First-principles data

Formula  Symmetry  System  Functional  Remark  Result  measured
CsKNb2O6  R3m  -  HSE12s  -  theoretical smallest direct gap 4.431 eV  -
Mg2Zn2SnGeO8  C2/m, monoclinic  -  r²SCAN+rVV10  -  theoretical band gap 2.9 eV  -
In2BiSbSe4  P2/m, monoclinic  -  PET-OMAD-S (machine-learned potential)  -  volume 27 Å³ per atom  -
YZrInGa intermetallic  P4mm, tetragonal  in the ScZrInGa lattice  HISS  doubtful  mean Fermi velocity 4.568 10⁵ m/s  -
Mo2GaC MAX phase  P63/mmc  +1% biaxial strain in the (0001) plane  PBEsol  without LO-TO splitting  highest zone-center phonon 617 cm⁻¹  -
Mg2ScPb  P4/mmm  -  r²SCAN  -  density of states within about 0.2 eV of the Fermi level 0.374 states/eV per atom; mean Fermi velocity 6.431 10⁵ m/s  -
Cu3Au-type VPt3  -  uniaxial strain ε = +1% along [111]  PET-OMat-S (machine-learned potential)  -  volume 15 Å³ per atom  unstrained VPt3 (Pm-3m): volume 14.59 Å³/atom (diffraction)
GeSi5N8  F-43m, cubic  pressure: 4 GPa  HSE06  -  theoretical band gap 4.9 eV  -